We ran r2SCAN+rVV10 on C3H8NaO6P (No. 14) and found that its electron mass 3° off the a-axis is 2.8 m_e and its m_e*[010] is 7.6 m_e.
We ran r2SCAN+rVV10 on alpha-As2Te3 (C2/m) and found that its Te 5p orbital occupancy per atom is 4.1 and its centre of gravity of the occupied Te 5p states with respect to the top of the valence band is -2.65 eV.
When GaPb2LiBr6 (No. 146) is calculated with r2SCAN+rVV10, the m_n* parallel to the (001) plane is 1.1 m_e and the m_e*[001] is 0.93 m_e.
When ordered Sr0.25Ca0.75CO3 (No. 155) is calculated with r²SCAN, the hole effective mass in the ab plane is 4.2 m_e and the hole eff. mass (c direction) is 7.8 m_e.
When Ga5Rh9Sr4 (No. 166) is calculated with r²SCAN, the computed bandgap energy is 0.00 eV.
When GaZn3Mg4 (No. 166) is calculated with r²SCAN, the absorptive part of the interband relative permittivity at 3 eV is 11 and the absorptive part of the interband relative permittivity at 5 eV is 1.4.
When ordered PtCd0.5Zn0.5 (No. 123) is calculated with r²SCAN, the mean Bader atomic volume of platinum is 18.9 Å³, the mean Bader atomic volume of cadmium is 14.6 Å³ and the mean Bader atomic volume of zinc is 9.9 Å³.
We ran r²SCAN on TaY4N5 (No. 79) and found that its maximum ρλ over the transport axes is 17.8 ×10⁻¹⁶ Ω m².
We ran r²SCAN on Ga4Fe2Hf3 (No. 12) and found that its mean atomic volume is 16.4 Å³ per atom.
We ran r²SCAN on ordered Hf0.5Ti0.5GeSb (No. 99) and found that its Hf 5d partial density of states at the Fermi level per eV per Hf atom is 0.54, its Ti 3d partial density of states at the Fermi level per eV per Ti atom is 0.77, its Ge 4s partial density of states at the Fermi level per eV per Ge atom is 0.018, its Ge 4p partial density of states at the Fermi level per eV per Ge atom is 0.14, its Sb 5s partial density of states at the Fermi level per eV per Sb atom is 0.011 and its Sb 5p partial density of states at the Fermi level per eV per Sb atom is 0.22.
We ran r²SCAN on Co2VGe (Fm-3m) and found that its site-resolved magnetic moment (Co) is 1.20 Bohr magnetons and its site-resolved magnetic moment (V) is 0.70 Bohr magnetons.
We ran r2SCAN+rVV10 on TlTcHBr6 (P1) and found that its centre of gravity of the occupied H 1s states with respect to the top of the valence band is -6.17 eV, its Br 4p orbital occupancy per atom is 5.3 and its centre of gravity of the occupied Br 4p states with respect to the top of the valence band is -2.08 eV.
When Zr2CBi (No. 160) is calculated with r²SCAN, the absorptive part of the interband relative permittivity at 3 eV is 13 and the absorptive part of the interband relative permittivity at 5 eV is 11.
We ran r²SCAN on CaPb2(BO3)2 (C2/m) and found that its m_e* is 0.49 m_e.
We ran r²SCAN on Ir3LaSi7 (No. 167) and found that its Si 3p orbital occupancy per atom is 2.6 and its centre of gravity of the occupied Si 3p states with respect to the top of the valence band is -4.97 eV.
When Cs2Ce2NpS6 (C2/m) is calculated with r2SCAN+rVV10, the formation energy relative to the convex hull is 10 meV per atom, the cohesive energy is 5.11 eV per atom, the density is 4.44 g cm⁻³ and the heat of formation with spin-orbit effects included is -2.048 eV per atom.
When CsAtCl2 (No. 166) is calculated with r2SCAN+rVV10, the m_n* parallel to the (001) plane is 2.6 m_e and the m_e*[001] is 0.50 m_e.
When caoxite (CaC2O4·3H2O) is calculated with r2SCAN+rVV10, the mean atomic volume is 9.6 Å³ per atom. As measured, it has a volume of 10.11 Å³/atom (diffraction).
When zirconium pyroarsenate (No. 15) is calculated with r2SCAN shifted to the HSE06 gap, the index of refraction at 589 nm along a principal axis tilted 7° from a is 1.77, the n_b(589 nm) is 1.78 and the principal refractive index at 589 nm (axis nearly normal to the ab plane) is 1.81.
We ran r2SCAN shifted to the HSE06 gap on HoAl3(BO3)4 (R32) and found that its long-wavelength index of refraction is 1.72, its high-frequency relative permittivity is 2.94, its real part of the complex refractive index at 589 nm is 1.73, its zero-frequency electronic birefringence Δn(0) is 0.060, its Δn at 589 nm is 0.062 and its Abbe number is 80.
We ran r²SCAN on GaTa3Si (No. 65) and found that its formation energy from the elements is -0.52 eV per atom.
We ran HSE on Ti2Ni3Sn2 (R3m) and found that its computed bandgap energy is 0.00 eV.
When NdP3O9 (C2221) is calculated with r2SCAN shifted to the HSE06 gap (remark: 4f levels left out), the direct optical absorption onset E_onset at 1 μm⁻¹ is 7.86 eV, the computed onset energy in excess of the band gap E_g is 0.36 eV, the direct optical absorption onset E_onset at 10 μm⁻¹ is 8.37 eV, the direct optical absorption coefficient α at λ = 589 nm is 0.00 per μm and the η_max of an ideal 0.5 μm thick solar cell (direct transitions only) is 0.0 %.
We ran r²SCAN on Fe2V3 (No. 123) and found that its σ_abs/V for a small spherical nanoparticle in water at λ = 400–700 nm is 11 μm²/μm³ and its σ_abs/V for a small spherical nanoparticle in water at λ = 700–1350 nm is 4.9 μm²/μm³.
When AlU (No. 51) is calculated with r²SCAN, the reflectance at a wavelength of 450 nm is 65 %, the reflectance at a wavelength of 550 nm is 64 %, the reflectance at a wavelength of 633 nm is 64 % and the reflectance at a wavelength of 650 nm is 63 %.
We ran r²SCAN on hashemite (barium chromate) and found that its m_e* is 9.10 m_e.
When FeYBa2O5 (No. 36) is calculated with r2SCAN+U, the Ba 5p orbital occupancy per atom is 5.9, the centre of gravity of the occupied Ba 5p states with respect to the top of the valence band is -10.52 eV, the Y 4d orbital occupancy per atom is 1.3, the centre of gravity of the occupied Y 4d states with respect to the top of the valence band is -1.78 eV, the Fe 3d orbital occupancy per atom is 5.8 and the centre of gravity of the occupied Fe 3d states with respect to the top of the valence band is -4.86 eV.
When YGe (No. 62) is calculated with r²SCAN, the electric field gradient V_zz at Y is -1.76 ×10²¹ V/m², the (V_xx − V_yy)/V_zz at the Y site is 0.96, the electric field gradient V_zz at Ge is -10.0 ×10²¹ V/m², the (V_xx − V_yy)/V_zz at the Ge site is 0.14, the Ge quadrupolar coupling constant C_Q (absolute value) is 47.5 MHz and the maximum germanium nuclear quadrupole resonance (NQR) frequency is 7.90 MHz.
When Ag2InBS4 (I-4) is calculated with r²SCAN, the electron DOS mass m_de is 0.21 m_e, the N_c at 300 K is 2.3e+18 cm⁻³, the splitting between the lowest and second-lowest conduction bands is 1.28 eV, the hole effective mass is 0.94 m_e, the valence band DOS mass is 2.3 m_e and the effective valence band density of states (300 K) is 8.8e+19 cm⁻³.
We ran r²SCAN on Pd3SrAs2 (No. 12) and found that its electric field gradient V_zz at Sr is -2.34 ×10²¹ V/m², its (V_xx − V_yy)/V_zz at the Sr site is 0.06, its Sr quadrupolar coupling constant C_Q (absolute value) is 17.3 MHz and its maximum strontium nuclear quadrupole resonance (NQR) frequency is 2.88 MHz.
When the 189Os Mössbauer spectrum of Tl2OsBr4Cl2 (C2/m) is calculated with r2SCAN+rVV10, the Os Mössbauer isomer shift with respect to the ¹⁸⁹Ir source is 0.97 mm/s.
When Zn5Ag4Rh (No. 123) is calculated with r²SCAN, the σ_abs/V for a small spherical nanoparticle in water at λ = 400–700 nm is 25 μm²/μm³ and the σ_abs/V for a small spherical nanoparticle in water at λ = 700–1350 nm is 2.2 μm²/μm³.